orthorhombic Sr2Si (Pnma): theory against experiment

Volume
- expt.: 33.35 Å³/atom (diffraction)
- calculated, PET-MAD-S 1.6 (machine-learned potential): 33.35 Å³/atom
- calculated, HSEsol: 32.33 Å³/atom
- calculated, DFT (PBE): 33.53 Å³/atom
- calculated, DFT (PBEsol): 32.1 Å³/atom
- calculated, hybrid DFT (HSE06): 33.38 Å³/atom
- calculated, LAK: 33.56 Å³/atom
- calculated, PBE+D3(BJ): 32.23 Å³/atom
- calculated, MACE-MPA-0 (machine-learned potential): 32.46 Å³/atom
- calculated, PET-OMAD-S (machine-learned potential): 31.93 Å³/atom
- calculated, DFT (r2SCAN): 33.37 Å³/atom
- calculated, r2SCAN+rVV10: 32.89 Å³/atom

Formation energy
- expt.: -119.1 kJ/mol, or -0.4115 eV/atom (formation enthalpy, powder, 298 K, Knudsen effusion mass spectrometry and weight loss)
- calculated, the RPA on formation and cohesion (on r2SCAN's orbitals): -0.44 eV/atom
- calculated, DFT (PBE): -0.371 eV/atom
- calculated, hybrid DFT (HSE06): -0.4 eV/atom
- calculated, the RPA on formation and cohesion (on PBEsol's orbitals): -0.42 eV/atom
- calculated, PBE+D3(BJ): -0.516 eV/atom
- calculated, PET-OMAD-S (machine-learned potential): -0.399 eV/atom
- calculated, DFT (r2SCAN): -0.463 eV/atom
- calculated, r2SCAN+rVV10: -0.48 eV/atom
- calculated, LAK: -0.372 eV/atom
- calculated, HSEsol: -0.425 eV/atom